BeIn$_2$S$_4$ in I-4 by r2SCAN -> electron effective mass m* 0.29 m_0
BaMgF$_4$ in Cmc2$_1$ by PBE -> density 4.32 g/cm³, energy above the convex hull of competing phases 2 meV/atom, cohesive energy (E$_{coh}$) 5.04 eV per atom [experiment: density 4.539 g/cm³ (orthorhombic, 293 K, X-ray density)]
AlPO$_4$ in P-1 by r²SCAN+rVV10 -> average volume per atom 13.9 Å³ per atom [experiment: AlPO4 (P3121): volume 12.86 Å³/atom (diffraction)]
MnCo4P in R3m by r2SCAN -> density 7.78 g/cm³, cohesive energy (E$_{coh}$) 4.42 eV per atom, N(E$_F$) 0.277 per eV per atom
GdZnAlGe2 in P3m1 by r2SCAN -> bulk modulus K 78 GPa
Sb$_3$O$_2$ClF$_4$ in P-1 by r²SCAN+rVV10 -> magnetization M 0.00 μ_B/atom
LiClO$_4$·H$_2$O in C2/c by r2SCAN -> average volume per atom 10.1 Å³ per atom
FeCoTlAs$_2$ in P4/nmm by r2SCAN -> magnetization M 0.00 μ_B/atom
LaRh$_2$B$_2$C in I4/mmm by r2SCAN -> density 8.08 g/cm³, energy above the convex hull of competing phases -19 meV/atom, cohesive energy (E$_{coh}$) 6.47 eV per atom, N(E$_F$) 0.33 per eV per atom
Na2Ga2Sb2O7 in P-3 by PBE -> formation energy from the elements -1.64 eV per atom
SrNiF$_6$ in R-3m by r2SCAN -> shear modulus μ 30 GPa, elastic modulus (E) 77 GPa
Pb$_2$InTaO$_6$ in P2$_1$/c by r2SCAN -> computed band-gap energy 3.26 eV
YbCuSi in P63/mmc by r2SCAN -> maximum on-site magnetic moment 0.38 μB, volume magnetization μ$_{0M}$ 0.00 T, magnitude of the spin polarization at the Fermi level 0.0 %, energy by which FM order is favored over the best competing order -2 meV per magnetic atom
hexagonal SmAg4In in P6_3mc by r2SCAN (remark: 4f moments left out) -> magnetization M 0.00 μ_B/atom
SrGe$_2$ in Imma by r2SCAN -> formation energy from the elements -0.51 eV per atom
CuMnCl$_4$ in C2/c by r2SCAN -> maximum on-site magnetic moment 4.40 μB, volume magnetization μ$_{0M}$ 0.00 T, energy by which FM order is favored over the best competing order -7 meV per magnetic atom
CsMo$_3$Se$_3$ in P6$_3$/m by r2SCAN -> average volume per atom 26.4 Å³ per atom
PtBe2 in I4/mmm by r2SCAN -> average volume per atom 10.4 Å³ per atom
Ba$_2$OS in R-3m by r2SCAN -> average volume per atom 26.6 Å³ per atom
LuBiO$_4$ in I-4m2 by HSE06 -> average volume per atom 15.7 Å³ per atom
LaAgNb2O7 in I-4m2 by HSE06 -> computed min. direct gap 2.63 eV
TiV2H in P4/nmm by r2SCAN -> average volume per atom 11.7 Å³ per atom
K2PdC2 in P-3m1 by HSE06 -> computed band-gap energy 2.29 eV [experiment: optical gap 2.55 eV (at the absorption edge's inflection point, at an unstated temperature, by diffuse reflectance, on a powder)]
KNi2S3 in P-3m1 by r²SCAN+rVV10 -> formation energy from the elements -0.74 eV per atom
Fe$_4$BP in I422 by r2SCAN -> density 7.21 g/cm³, energy above the convex hull of competing phases 122 meV/atom, cohesive energy (E$_{coh}$) 4.87 eV per atom, N(E$_F$) 0.64 per eV per atom
NaBiCo$_2$O$_6$ in R3 by r2SCAN -> formation energy from the elements -1.25 eV per atom
Eu$_2$SBr$_2$ in P-3m1 by r²SCAN+U, with Eu²⁺ and U = 5 eV -> band gap calculated using r²SCAN+U with explicit 4f electrons 1.79 eV
CuMnWTe4 in P-42c by r2SCAN -> computed min. direct gap 0.44 eV
NbSe$_2$F$_2$ in C2/m by vdW-DF-cx -> density 4.80 g/cm³, energy above the convex hull of competing phases 126 meV/atom
FeBrCl$_2$ in C2/m by r²SCAN+rVV10 -> maximum on-site magnetic moment 3.93 μB, volume magnetization μ$_{0M}$ 0.00 T, energy by which FM order is favored over the best competing order -10 meV per magnetic atom
thortveitite-type Mn$_2$V$_2$O$_7$, double counting: following, kelvin: 600 by PBEsol+DMFT at 600 K -> minimum of the magnetic-ion character at the VBM and at the CBM (DMFT, 0 if gapless or if the gap is set by a wide band) 2 %, mean persistent Mn moment (DMFT) 4.8 μB
AgHgSBr in Pmc21 by r²SCAN+rVV10 -> magnetization M 0.00 μ_B/atom